Calculations on tetragonal OsAl2 (space group I4/mmm, #139) with HSEsol yield a calculated minimum direct energy gap of 2.09 eV, a calculated band gap with SOC of 1.02 eV, a ρ of 9.99 g/cm^3 and an energy relative to competing phases of -106 meV/atom. With AFQMC on the volume (with the RPA's size correction), we obtain for AgGaTe2 (space group I-42d) a volume from auxiliary-field quantum Monte Carlo of 30.16 Å3/atom, a relative AFQMC correction to the equilibrium volume of 0.1 % and a bulk modulus K calculated with AFQMC of 49 GPa. As measured, it has a volume of 29.51 Å³/atom (diffraction) and a bulk modulus of 35.7 GPa (chalcopyrite). With r2SCAN meta-GGA, we obtain for interstitial Li in MgCu6Al6 (space group Immm) a binding energy of an extra lithium atom to the host lattice of -1.69 eV, an insertion voltage V_ins (one Li atom added) of -1.69 V, an excess volume of the cell with one added Li atom over the pristine cell of 14.4 Å³ and a net cell magnetic moment change ΔM for one added Li atom of 0.00 μ_B. Calculations on cubic Y3GaN (space group Pm-3m, #221) with r2SCAN meta-GGA yield a formation energy from the elements of -1.12 eV/atom.